Computed values

We ran DFT (PBE) on PtZn2 in Fm-3m (remark: without LO-TO splitting) and found that its highest optical phonon frequency at Γ is 159 cm^-1.
We ran rev-vdW-DF2 on Sc<sub>2</sub>O<sub>3</sub> (scandium oxide) in R-3c (-2% uniaxial strain along [1-100]) and found that its strain-induced change in total energy is 3.427 meV atom⁻¹ and its uniaxial stress (+ tensile, − compressive) is -4.671 GPa.
We ran DFT (PBEsol) on CuTe in F-43m and found that its elastic constant C<sub>44</sub> is 11.63 GPa, its Poisson's ratio (Voigt–Reuss–Hill average) is 0.450, its v<sub>L</sub> (polycrystal) is 3.378 km s⁻¹, its transverse wave speed c<sub>T</sub> in a polycrystalline solid is 1.020 km s⁻¹ and its θ<sub>D</sub> from the mean sound velocity is 119.4 K.
We ran SevenNet-0+D3(BJ) (machine-learned potential) on CsSnI2Br perovskite in P4/mmm (P4/mmm order) and found that its V/N is 44.2 Å3/atom.
When Mg<sub>3</sub>GaAlO<sub>6</sub> (magnesium gallium aluminum oxide) in R3m (+1.5% uniaxial strain along [0001], other dimensions held) is calculated with DFT (PBE) (remark: doubtful), the harmonic average of the effective mass of holes over crystal directions is 2.835 m₀.
We ran DFT (PBEsol) on WTiCN in R3m (at 12 GPa) and found that its DOS near E<sub>F</sub> (about ±0.2 eV) is 0.329 states/eV per atom and its mean carrier speed at the Fermi energy is 6.424 10⁵ m/s.
When Ni<sub>2</sub>Pt<sub>2</sub>Co<sub>2</sub>RuMn in P4/mmm is calculated with DFT (r2SCAN), the magnetic moment per atom is 1.34 μB/atom.
We ran PBE+D3(BJ) on Mo2SSe3 in P3m1 (+2% biaxial strain in the (0001) plane, other dimensions held) and found that its electron effective mass m* is 0.69 m₀.
When KAg3Li4S4 in P-43m is calculated with DFT (PBEsol), the harmonic average of the effective mass of holes over crystal directions is 0.481 m₀.
We ran DFT (PBEsol) on Ti<sub>3</sub>IrSi<sub>4</sub> (titanium iridium silicide) in Pm and found that its V/N is 14.1 Å3/atom.
We ran RPBE on CrPS<sub>4</sub> in C2/m (-1.5% biaxial strain in the (001) plane) and found that its calculated bandgap is 0.63 eV. Measurements on unstrained CrPS4 (C2/m) find an optical gap of 1.4 eV (optical absorption edge).
We ran rev-vdW-DF2 on SiSeI<sub>2</sub> in C2/m and found that its ΔH<sub>f</sub> is -0.16 eV/atom.